Mg3S2Se [P3m1]; rSCAN; formation energy -1.59 eV/atom
monoclinic Zr2TiSnS8 [#15]; GGA-PBE; density 3.601 g/cm³; mean distance to the nearest neighbour 2.506 Å; lattice constant a 12.81 Å; lattice constant b 7.474 Å; lattice constant c 12.41 Å; β of the conventional cell 109.9 °
orthorhombic Mo3VS8 [#44]; GFN1-xTB (tight binding) (remark: doubtful: it relaxed to a cell whose proportions differ from the given one's by over 8%); density of states within about 0.4 eV of the Fermi level 0.461 states/eV per atom
α-WO3 [#129], -0.5% (100) biaxial strain; GGA-PBEsol; volume 13.9 Å³/atom [expt.: unstrained WO3 (P4/nmm): volume = 13.83 Å³/atom (diffraction)]
trigonal Sn3STe2 [#156], 33% unlike-species pairs, P3m1 ordering; GGA-PBE; density 5.931 g/cm³; mean distance to the nearest neighbour 3.067 Å
rhombohedral Zn2PBr [#160]; DFT-LDA (remark: without LO-TO splitting); highest zone-center phonon 362 cm-1
cubic BaTiO3 [#221], [110], [001] shear strain component = +0.75%; rigid-ion Morse (force field) (remark: without LO-TO splitting); highest zone-center phonon 647 cm-1 [expt.: unstrained BaTiO3 (P4mm): highest zone-centre phonon = 515 cm⁻¹ (single crystal, Raman)]
orthorhombic SrCl2 [#58], constrained to the CaCl2 lattice; HSEsol; calculated band gap 6.87 eV [expt.: unstrained SrCl2 (Fm-3m): band gap = 7.5 eV]
MnC2N2S2, atomically thin sheet; r²SCAN+rVV10; work function 4.47 eV
orthorhombic PtCuAl4 [#65]; GGA-PBEsol; lattice constant a 5.714 Å; lattice constant b 8.389 Å; lattice constant c 4.194 Å; density 6.055 g/cm³; mean distance to the nearest neighbour 2.525 Å
monoclinic TiCl4 [#13]; r²SCAN+D3(BJ); mean distance from the Ti site to its 6 nearest neighbours 2.366 Å
trigonal Mn2SbBr [#156]; rVV10; density 5.127 g/cm³; mean distance to the nearest neighbour 2.650 Å; lattice constant a 4.017 Å; lattice constant c 7.220 Å; mean distance from the Sb site to its 4 nearest neighbours 2.670 Å
Sn2GeSeTe2 [P3m1]; MACE-MPA-0 (machine-learned potential); volume 30.1 Å³/atom
InHgS [P4/mmm]; DFT-LDA; formation energy 0.06 eV/atom
orthorhombic CdHg2ZnTe4 [#25], uniaxial strain ε = -1.2% along [001]; r2SCAN meta-GGA; lattice constant a 4.580 Å; lattice constant b 9.183 Å; lattice constant c 6.371 Å; density 6.751 g/cm³; mean distance to the nearest neighbour 2.743 Å; shortest distance from Hg to its first shell of neighbours 2.831 Å
tetragonal HfZr2TiS8 [#115]; GGA-PBE; density 4.566 g/cm³; mean distance to the nearest neighbour 2.519 Å; lattice constant a 4.363 Å; lattice constant c 12.71 Å; mean distance from the S site to its 2 nearest neighbours 2.519 Å